We ran r2SCAN-L on orthorhombic Cu2PbO3 (#65) and found that its volume is 13.8 Å³ per atom.
We ran DFT-r2SCAN on hexagonal zinc(II) selenide (#194) and found that its energy of formation is -0.51 eV per atom. In the lab, ZnSe (cubic, F-43m) shows a formation enthalpy of -168 kJ/mol, or -0.871 eV/atom.
We ran BLYP on rhombohedral Sn3Si5 (#160) (at 4 GPa) and found that its density of states within about 0.2 eV of the Fermi level is 0.029 states/eV per atom.
We ran MACE-MPA-0 (machine-learned potential) on La4Ti4SiGeO18 (Cm) and found that its highest zone-centre vibration of the computed cell is 990.7 cm⁻¹.
We ran DFT-PBEsol on rhombohedral Rb2K2SeTe (#160) (remark: doubtful) and found that its hole mass (harmonic mean over directions) is 2.440 m_e.
We ran DFT-PBEsol on La3P2O (Immm) and found that its volume is 23.2 Å³ per atom.
When tetragonal Pt2ScMgSr (#119) is calculated with DFT-r2SCAN, the density is 8.125 g/cm³, the mean distance to the nearest neighbour is 2.835 Å, the lattice constant a is 4.339 Å, the lattice constant c is 11.88 Å and the mean distance from the Sc site to its 4 nearest neighbours is 2.705 Å.
We ran DFT (LDA) on tetragonal BiSrNa2F (#123) and found that its energy of formation is -1.63 eV per atom.
When orthorhombic GaAgSc (#44) is calculated with PET-OMat-S (machine-learned potential), the shear modulus (Hill average) is 42.88 GPa, the Young's modulus (Hill average) is 109.6 GPa, the Poisson's ratio (Hill average) is 0.278, the longitudinal speed of sound in a polycrystal is 4.628 km/s, the transverse speed of sound in a polycrystal is 2.566 km/s and the elastic Debye temperature is 319.4 K.
When ZrTiZn (P4/nmm) (on the lattice of ZrTiCu) is calculated with DFT-PBEsol, the density of states within about 0.2 eV of the Fermi level is 1.058 states/eV per atom, the Drude plasma energy (mean over directions) is 3.878 eV, the Drude plasma energy (in the basal plane) is 4.339 eV, the Drude plasma energy (along c) is 2.733 eV, the resistivity times mean free path, ρλ (mean over directions) is 10.10 10⁻¹⁶ Ω m² and the resistivity times mean free path, ρλ (in the basal plane) is 8.224 10⁻¹⁶ Ω m².
We ran r2SCAN+rVV10 on monoclinic Ga2In2S3Se (#8) (remark: without LO-TO splitting) and found that its top optical phonon is 338 cm⁻¹.
When trigonal Zn2CdSe2Te (#156) is calculated with DFT-r2SCAN, the calculated smallest direct gap is 0.298 eV.
We ran DFT (LDA) on low cristobalite (silicon dioxide) and found that its volume is 13.9 Å³ per atom. As measured, it has a volume of 14.40 Å³/atom (338 K, diffraction).
We ran DFT-r2SCAN on LiNbO3-type ZnGeO3 (R3c) and found that its volume is 9.5 Å³ per atom.
When orthorhombic VTiP (#59) is calculated with rVV10, the density of states within about 0.2 eV of the Fermi level is 0.641 states/eV per atom.
We ran WC on cubic Ga4Mn (#229) (at 2 GPa) and found that its density of states within about 0.4 eV of the Fermi level is 0.409 states/eV per atom and its largest spin moment on one atom is 1.026 μB. When Ga4Mn (Im-3m) is measured, the ordered moment is 0.8 μB (for Mn, at 1.5 K, by neutron powder diffraction, on a polycrystal).